DFT results

At the DFT-HSE06 level, a (11-20) film of LaAl2Ge2 (about 8 Å thick, with Sr for the outermost La) shows a computed band gap of 0.00 eV. According to DFT-HSE06, a (110)-oriented film of Hf₂NbGa (~7 Å thick, outermost Ga replaced by Zn) has a computed band gap of 0.00 eV. According to DFT-HSE06, LaLiIn₅ (P4/mmm) has a computed band gap of 0.00 eV. According to optPBE-vdW, Cu₄Zn₂Ge₂SeS₃Te₄ (Cm) has a computed band gap of 0.00 eV. According to optPBE-vdW, the (010) Sr₂Cu₂HfSe₅ surface (C2/m) (4.0-Å-thick slab) has a computed band gap of 1.83 eV. According to vdW-DF3-opt2, ordered ZnGa₁.₅Al₁.₅ (Immm) has a computed band gap of 0.00 eV. According to DFT-HSE06, ordered Cs₀.₅Rb₀.₅Hg (P1̄) has a computed band gap of 0.00 eV. According to DFT-HSE06, Ba₃As₂O₂Se₆ (P3̄m1) has a computed band gap of 1.56 eV. According to DFT-HSE06, the (112̄0) Ti₄InGeC₂ surface (P6̄m2) (6.2-Å-thick slab) has a computed band gap of 0.00 eV. According to DFT-HSE06, the (101̄0) BaCu₂Al surface (R3̄m) (3.7-Å-thick slab) has a computed band gap of 0.00 eV. At the DFT-PBEsol level, the (0001) V₂WMo₂ surface (R3̄m) (4.4-Å-thick slab) shows a computed band gap of 0.00 eV. According to OFR2, a (001)-oriented film of Sr₃Au₂Ge₂ (around 14 Å in thickness, indices relative to the ordered structure's axes, outermost Sr exchanged for Ba) has a computed band gap of 0.00 eV. At the DFT-HSE06 level, the (100) LaCoAl surface (Pbcm) (16.7-Å-thick slab) shows a computed band gap of 0.00 eV. According to HISS, TiNbMnRu (F4̄3m) has a computed band gap of 0.00 eV. At the LDA+U level, the (001) SrCuO₄ surface (P1̄) (6.1-Å-thick slab) shows a computed band gap of 0.00 eV. According to DFT-r2SCAN, the (100) Ba₂SrIn surface (I4̄) (14.1-Å-thick slab) has a computed band gap of 0.00 eV. At the HSE03 level, the (0001) Ta₄Mo₃ surface (R3̄m) (6.5-Å-thick slab) shows a computed band gap of 0.00 eV. At the r2SCAN+rVV10 level, the (100) NaAsS₂ surface (C2/c) (13.2-Å-thick slab) shows a computed band gap of 1.69 eV. Experiment gives bulk NaAsS2 (P21/c) a band gap of 2.23 eV. At the HISS level, a (100) film of CaNi2Ga2 (about 8 Å thick, with Sr for the outermost Ca) shows a computed band gap of 0.00 eV. At the DFT-PBEsol level, the (010) InGa₃AlP₅ surface (Cm) (7.8-Å-thick slab) shows a computed band gap of 1.22 eV. According to DFT-r2SCAN, the (110) CsBr₂ surface (I4/mmm) (13.8-Å-thick slab) has a computed band gap of 2.20 eV. According to vdW-DF2, BaSiTe₃ (P1̄) has a computed band gap of 1.12 eV. According to DFT-HSE06, a (001)-oriented film of Pd₆NiAl₂ (t_film ≈ 12 Å, surface ∥ parent {110}_tet, Mg replacing the outermost Al) has a computed band gap of 0.00 eV. At the HSE06+D3 level, a sheet of Zr4S7Se (Cm) (3 layers) shows a computed band gap of 1.72 eV.